DFT results

When KU2O6 [P4mm] is calculated with r2SCAN+U, the volume per atom is 17 Å³ per atom.

We ran r2SCAN+rVV10 on Te2S [P3m1] and found that its volume per atom is 29 Å³ per atom.

We ran DFT-r2SCAN on UCo2B [Cmcm] and found that its volume per atom is 12 Å³ per atom.

We ran DFT-r2SCAN on SrMoSiO₆ [P1] and found that its volume per atom is 14 Å³ per atom.

We ran DFT-r2SCAN on W₃C₂ [P6₃/mcm] and found that its volume per atom is 12 Å³ per atom.

In the lab, TeF4 (P212121) shows a volume of 16.07 Å³/atom (diffraction). When tellurium(IV) fluoride [P2₁2₁2₁] is calculated with r2SCAN+rVV10, the volume per atom is 14 Å³ per atom.

When Ni4Pd [Immm] is calculated with r2SCAN+rVV10, the volume per atom is 11 Å³ per atom.

When ThCr2GeC [Cmcm] is calculated with DFT-PBEsol, the volume per atom is 15 Å³ per atom.

We ran r2SCAN+rVV10 on Ru3As2 [P21/c] and found that its volume per atom is 15 Å³ per atom.

We ran DFT-r2SCAN on BaHfSnTe5 [P1] and found that its volume per atom is 36 Å³ per atom.

In the lab, SrCN2 (R-3m) shows a volume of 17.12 Å³/atom (293 K, diffraction). When β-strontium carbodiimide is calculated with DFT-r2SCAN, the volume per atom is 17 Å³ per atom.

When Ti₃Te₂ [I4/mmm] is calculated with DFT-r2SCAN, the volume per atom is 23 Å³ per atom.

When TiCO₃ [P1̄] is calculated with r2SCAN+U+rVV10, the volume per atom is 12 Å³ per atom.

We ran r2SCAN+rVV10 on ZrSnSiO₆ [C2/m] and found that its volume per atom is 11 Å³ per atom.

When Ga₂GeTe₄ [Pnma] is calculated with r2SCAN+rVV10, the volume per atom is 30 Å³ per atom.

When InGaS [P21/c] is calculated with r2SCAN+rVV10, the volume per atom is 23 Å³ per atom.